First-principles data

Compound; Symmetry; Case; Theory; Remark; Result; expt.
orthorhombic MgCd₂S₃; Immm, No. 71; -; HSE06; -; volume 19 Å³ per atom; -
monoclinic Sn₂Sb₂Te₃Se₂; Cm, No. 8; -; HSE06; -; theoretical band gap 0.0 eV; -
MgHfF6; Fm-3m; -; HSE06+BSE; doubtful: the reference from which the result counts may be unsound; binding energy of the lowest direct exciton 3.530 eV; -
rhombohedral InF₃; R-3c, No. 167; -; PET-OMAD-S (machine-learned potential); -; volume 15 Å³ per atom; volume = 15.19 Å³/atom (diffraction)
orthorhombic Ti₃TaNb₂W₃Al₃; Imm2, No. 44; -1% biaxial strain in the (001) plane; GGA-PBEsol; -; lowest optical phonon at the zone centre (negative if imaginary) 88.48 cm⁻¹; -
Y3AgGa2; P4/mmm; -; HSE06; -; volume 23 Å³ per atom; -
AlIn3S8; Cm; -; rVV10; -; formation energy -0.6 eV per atom; -
CsGeSbI6; P312; -; GGA-PBEsol; -; "lowest optical phonon at the zone centre (negative if imaginary) 16.85 cm⁻¹; mean electronic relative permittivity 4.848; long-wavelength refractive index (mean over directions) 2.202"; -
monoclinic BiNbO₄; C2/c, No. 15; -2% biaxial strain in the (001) plane; HSE06+BSE; -; refractive index at 589 nm with excitons 2.658; -
InS; Pnnm; +1.6% biaxial strain in the (001) plane, other dimensions held; r²SCAN; -; "energy relative to the unstrained cell 3.272 meV/atom; mean in-plane stress, positive in tension 1.313 GPa"; -
cubic NaIr₂; Fd-3m, No. 227; -; HSE06; -; "density of states within about 0.2 eV of the Fermi level 0.607 states/eV per atom; shear modulus (Hill average) 57.74 GPa; Young's modulus (Hill average) 155.8 GPa; elastic constant C11 230.8 GPa; elastic constant C12 142.4 GPa; elastic constant C44 69.02 GPa"; -
TaNb6In; Pm-3; -; GGA-PBEsol; -; volume 18 Å³ per atom; -